DFT results

With MS2, we obtain for chlorine on the oxygen site (site 2 of 2) in lithium oxide LiO (P-62m, #189) (1 of 18 replaced) a computed widest gap near the Fermi level of 2.578 eV and a computed gap between filled and empty levels of 0.000 eV. Experimentally, undoped LiO (P63/mmc) has an optical gap of 3.0 eV (powder, 295 K, UV/Vis diffuse reflectance).
With GFN1-xTB (tight binding), we obtain for a neutral Si-on-Ge antisite (6-fold site) in GeSi2N4 (R3m) (28-atom cell) a computed widest gap near the Fermi level of 2.891 eV and a computed gap between filled and empty levels of 2.891 eV.
With r²SCAN, we obtain for a neutral vacancy on the beryllium sublattice in beryllium zinc selenide BeZnSe₂ (P3m1, #156) (supercell size: 36 atoms) (remark: doubtful: the moment doesn't fit the electron count, so bands are partly filled on this k-mesh) a computed widest gap near the Fermi level of 2.647 eV and a computed gap between filled and empty levels of 0.000 eV.
With HSE03, we obtain for tungsten on the molybdenum site in spinel MoNa₂O₄ (1 of 4 replaced) a computed widest gap near the Fermi level of 5.679 eV and a computed gap between filled and empty levels of 5.679 eV. Experimentally, undoped MoNa2O4 (Fd-3m) has an optical gap of 4.57 eV (absorption edge from [F(R)hv]^2 plot, UV-Vis diffuse reflectance).
Calculations on BrClK₂ (P4/mmm, #123) with WC yield a computed widest gap near the Fermi level of 4.892 eV and a computed gap between filled and empty levels of 4.892 eV.
With HSE, we obtain for MoS₃SeW (P3m1, #156) a computed widest gap near the Fermi level of 1.231 eV and a computed gap between filled and empty levels of 1.231 eV.
With HSE06+D3(BJ), we obtain for a neutral vacancy on the sulfur sublattice (site 4 of 6) in mercury zinc sulfide HgZnS₂ (Cm, #8) (supercell size: 36 atoms) a computed widest gap near the Fermi level of 2.078 eV and a computed gap between filled and empty levels of 2.078 eV.
Calculations on a neutral native nitrogen interstitial in ClHfN (R-3m, #166) (+1.6% biaxial epitaxial strain on (0001) (ordered-phase indexing), 24-atom simulation cell) with HSE06@PBE yield a computed widest gap near the Fermi level of 1.635 eV, a computed gap between filled and empty levels of 1.594 eV, a net spin moment of the cell of 1 μB and a largest spin moment on one atom of 0.191 μB. When undoped ClHfN (β, R-3m) is measured, the band gap is 3.5 eV (indirect, approximate).
Calculations on chlorine on the oxygen site (site 6 of 9) in rhombohedral Ca₃O₅Si (R3m, #160) (1 of 15 replaced) with RPBE yield a computed widest gap near the Fermi level of 2.266 eV and a computed gap between filled and empty levels of 0.000 eV.
Calculations on MgZn3O4 (Pm-3m) with GGA-PBE yield a computed widest gap near the Fermi level of 1.053 eV and a computed gap between filled and empty levels of 1.053 eV. In the lab, MgZn3O4 (alloy, P63mc) shows a band gap of 3.83 eV (film, optical absorption).
With r²SCAN, we obtain for a neutral vacancy on the indium sublattice (site 2 of 2) in indium gallium aluminum phosphide In₂GaAl₂P₅ (Cm, #8) (supercell size: 30 atoms) a computed widest gap near the Fermi level of 0.479 eV and a computed gap between filled and empty levels of 0.000 eV.
With r²SCAN, we obtain for vanadium on the tellurium site in Li₂O₆TeZr (R3, #146) (1 of 4 replaced) a computed widest gap near the Fermi level of 2.850 eV and a computed gap between filled and empty levels of 0.000 eV. As measured, undoped Li2O6TeZr (R3) has a band gap of 4.06 eV.
Calculations on magnesium on the indium site in indium gallium aluminum arsenide InGaAlAs₃ (P3m1, #156) (1 of 4 replaced) with r²SCAN yield a computed widest gap near the Fermi level of 0.769 eV and a computed gap between filled and empty levels of 0.000 eV.
Calculations on chlorine on the sulfur site (site 3 of 3) in aluminum sulfide Al₂S₃ (Cc, #9) (1 of 18 replaced) with HSE yield a computed widest gap near the Fermi level of 1.875 eV, a computed gap between filled and empty levels of 1.000 eV, a net spin moment of the cell of 1 μB and a largest spin moment on one atom of 0.234 μB. Experiment gives undoped Al2S3 (wurtzite) a band gap of 4.1 eV (298 K).
Calculations on O₂Sc₂Se (I4/mmm, #139) with AM05 yield a computed widest gap near the Fermi level of 1.150 eV and a computed gap between filled and empty levels of 1.150 eV.
With HSE, we obtain for Ga₂STe₂ (Cc, #9) a computed widest gap near the Fermi level of 1.607 eV and a computed gap between filled and empty levels of 1.607 eV.